{"compound": "SiC", "space_group": "R-3m", "method": "PBEsol", "computed lowest direct bandgap [eV]": 1.701, "measured": "SiC (cubic, F-43m): smallest direct gap = 6.0 eV (300 K)"}
{"compound": "SnHf3C2Ge2", "space_group": "P3m1", "method": "PBE", "electronic DOS in a window of about ±0.2 eV centered on the Fermi energy [states/eV per atom]": 0.448}
{"compound": "K2NiF4-type distrontium stannate", "space_group": "No. 139", "system": "-1.2% biaxial strain in the (100) plane", "method": "rigid-ion Morse (force field)", "average volume per atom [Å3/atom]": 14.8}
{"compound": "FeGaO2Br2", "system": "sheet", "method": "PBE+U", "maximum local spin moment [Bohr magnetons]": 4.088}
{"compound": "trigonal TaC (tantalum(IV) carbide)", "space_group": "No. 156", "system": "at 8 GPa", "method": "PBE", "electronic DOS in a window of about ±0.4 eV centered on the Fermi energy [states/eV per atom]": 0.386}
{"compound": "ZnSnO3", "space_group": "R3m", "method": "PBE+D3(BJ)", "computed band gap E_g [eV]": 0.00, "measured": "ZnSnO3 (R-3): optical gap = 3.7 eV (at an unstated temperature, by optical absorption)"}
{"compound": "monoclinic Sn3GeSe4", "space_group": "No. 6", "system": "+1% biaxial strain in the (001) plane, other dimensions held", "method": "rev-vdW-DF2", "directionally averaged hole effective mass (harmonic mean) [m₀]": 0.361, "strain energy [meV atom⁻¹]": 1.297, "average in-plane stress (tensile positive) [GPa]": 0.843}
{"compound": "La3ScO6", "space_group": "R-3", "system": "-0.5% biaxial strain in the (11-20) plane", "method": "PET-OMAD-S (machine-learned potential)", "strain energy [meV atom⁻¹]": 0.322, "average in-plane stress (tensile positive) [GPa]": -0.669}
{"compound": "ZrMoS4", "system": "sheet", "method": "LDA", "electronic DOS in a window of about ±0.2 eV centered on the Fermi energy [states/eV per atom]": 0.578}
{"compound": "filled skutterudite NaFe4Sb12", "system": "+4.5% biaxial strain in the (001) plane", "method": "PBE", "electronic DOS in a window of about ±0.4 eV centered on the Fermi energy [states/eV per atom]": 0.684, "DOS spin polarization near E_F [%]": -63.27, "maximum local spin moment [Bohr magnetons]": 0.919, "strain energy [meV atom⁻¹]": 47.40, "average in-plane stress (tensile positive) [GPa]": 6.656, "measured": "unstrained NaFe4Sb12 (Im-3): ordered moment = 0.25 μB (for Fe)"}
{"compound": "Al2SbBi", "space_group": "Pm", "system": "Pm order with 56% unlike pairs", "method": "PBEsol", "ΔH_f [eV per atom]": 0.00}
{"compound": "hexagonal In2GaAlO6", "space_group": "No. 187", "system": "-3% biaxial strain in the (0001) plane", "method": "MS2", "computed band gap E_g [eV]": 2.01}
{"compound": "tetragonal SrYGaO4", "space_group": "No. 107", "method": "PBE", "unit-cell parameter a [Å]": 3.839, "unit cell dimension c [Å]": 12.26, "density ρ [g/cm³]": 5.702, "average nearest-neighbor distance ⟨d_NN⟩ [Å]": 2.079}
{"compound": "rhombohedral Y2In3Al2N7", "space_group": "No. 160", "method": "PBE", "remark": "doubtful", "average electron effective mass [m₀]": 0.39}
{"compound": "LiZnNbO4", "space_group": "P4122", "system": "+1.6% uniaxial strain along [001]", "method": "vdW-DF-cx", "remark": "doubtful", "directionally averaged hole effective mass (harmonic mean) [m₀]": 2.696}
{"compound": "orthorhombic Ti3CoPd2Ge3", "space_group": "No. 38", "method": "PET-OMat-S (machine-learned potential)", "average volume per atom [Å3/atom]": 15.2}
{"compound": "Na2Nb3S6Te", "space_group": "P-62m", "method": "LDA", "ΔH_f [eV per atom]": -1.36}
{"compound": "rhombohedral LiBiCl6", "space_group": "No. 148", "system": "+2% uniaxial strain along [0001], other dimensions held", "method": "HSE06+D3(BJ)", "computed lowest direct bandgap [eV]": 1.833}
{"compound": "CaMnC2O6", "space_group": "R-3", "method": "AM05+U", "directionally averaged hole effective mass (harmonic mean) [m₀]": 2.321, "maximum local spin moment [Bohr magnetons]": 4.634}
{"compound": "tetragonal Fe3Pt2", "space_group": "No. 123", "method": "SevenNet-l3i5 (machine-learned potential)", "wavenumber of the lowest-lying optical phonon at the Brillouin zone centre (negative if imaginary) [1/cm]": 24.18}
{"compound": "tetragonal Ga2AlN3", "space_group": "No. 119", "system": "+1.5% shear strain between [100] and [001]", "method": "PBEsol", "static dielectric constant": 9.7}
{"compound": "zinc blende gallium(III) antimonide", "method": "LDA", "bulk elastic modulus [GPa]": 56, "measured": "bulk modulus = 57 GPa"}
{"compound": "trigonal InAlSb2", "space_group": "No. 156", "method": "GW (G0W0@PBE)", "computed lowest direct bandgap [eV]": 0.936}
{"compound": "tetragonal NiAl2", "space_group": "No. 139", "system": "+0.5% biaxial strain in the (001) plane", "method": "PBEsol", "unit-cell parameter a [Å]": 3.158, "unit cell dimension c [Å]": 7.940, "density ρ [g/cm³]": 4.724, "average nearest-neighbor distance ⟨d_NN⟩ [Å]": 2.527, "min. Al–1NN distance [Å]": 2.510, "longest Al–neighbour distance in the first coordination sphere [Å]": 2.715}
{"compound": "cubic dirubidium telluride", "method": "SevenNet-0 (machine-learned potential)", "average volume per atom [Å3/atom]": 53.3}
{"compound": "trigonal Pb2ZnS2Se", "space_group": "No. 156", "method": "PBEsol", "density ρ [g/cm³]": 7.519, "average nearest-neighbor distance ⟨d_NN⟩ [Å]": 2.778, "unit-cell parameter a [Å]": 3.996, "unit cell dimension c [Å]": 9.945, "mean bond length between the Zn site and its 6 nearest neighbours [Å]": 2.656}
{"compound": "tetragonal AlNbO4 (aluminum orthoniobate)", "space_group": "No. 115", "method": "PBEsol", "wavenumber of the lowest-lying optical phonon at the Brillouin zone centre (negative if imaginary) [1/cm]": 29.27}
{"compound": "MnSnF4", "space_group": "C2/c", "method": "PBE+U", "maximum local spin moment [Bohr magnetons]": 4.660}
{"compound": "PdPtGe2", "space_group": "P4mm", "system": "started as Pmm2", "method": "PBE", "ΔH_f [eV per atom]": -0.37}
{"compound": "rhombohedral LaBiFe2O6", "space_group": "No. 155", "method": "PBEsol", "ΔH_f [eV per atom]": -1.85}
{"compound": "LiBiCl4", "system": "sheet, -1.5% biaxial strain in its plane", "method": "PBE", "strain energy [meV atom⁻¹]": 1.557, "mean in-plane stress (σ_xx + σ_yy)/2 (negative in compression) [N/m]": -0.381}
{"compound": "MnCl2", "system": "sheet, on the lattice of CoCl2", "method": "HSE06", "electron affinity [eV]": 3.46}